First-principles data

When LaCuF4 (lanthanum copper fluoride) [P4/mmm, #123] is calculated with DFT (PBEsol), the calculated smallest direct gap is 0.723 eV.

We ran revM11 on C11H12FIN4O3 [P1, #1] and found that its calculated smallest direct gap is 9.512 eV.

When C22H32S4 [P-1, #2] is calculated with DD-PBE0, the calculated smallest direct gap is 4.123 eV.

We ran HSE06 hybrid DFT on SrScAgTe3 (strontium scandium silver telluride) [Cmcm, #63] and found that its calculated smallest direct gap is 1.256 eV.

When C8H26Al2N4 [P-1, #2] (at 4.5 GPa) is calculated with evGW@r²SCAN, the calculated smallest direct gap is 6.884 eV.

When AlAgGeO4 [I-4, #82] (-1.2% isotropic strain within the (001) plane) is calculated with DD-PBE0, the calculated smallest direct gap is 3.342 eV.

We ran M08-SO on epsilon-molybdic anhydride and found that its calculated smallest direct gap is 7.421 eV. Measurements on MoO3 (orthorhombic alpha-MoO3, Pnma) find a smallest direct gap of 3.2 eV (nanostructure, diffuse reflectance spectroscopy).

When Mo3Se4Te2 [P3m1, #156] (at 1 GPa) is calculated with vdW-DF3-opt2, the calculated smallest direct gap is 0.816 eV.

When cadmium diphosphide (CdP2) [Pna21, #33] (-1% isotropic strain within the (100) plane) is calculated with DFT-LDA, the calculated smallest direct gap is 1.694 eV. In experiments on unstrained CdP2 (P43212), the band gap is 2.02 eV (single crystal, 293 K).

We ran GW (G₀W₀@LDA) on rhombohedral KNbO3 [R3m] (+1% biaxial strain in the (10-10) plane) and found that its calculated smallest direct gap is 4.450 eV.

When ScYO3 (scandium yttrium oxide) [R-3, #148] is calculated with HSE06 hybrid DFT, the calculated smallest direct gap is 6.168 eV.

We ran HISS on FeBr3 [R-3] (at 1 GPa) and found that its calculated smallest direct gap is 3.102 eV and its largest spin moment on one atom is 4.141 μB. Measurements on FeBr3 (R-3) at ambient pressure find an ordered moment of 4.9 μB (single crystal, for Fe, 4.8 K, single-crystal neutron diffraction).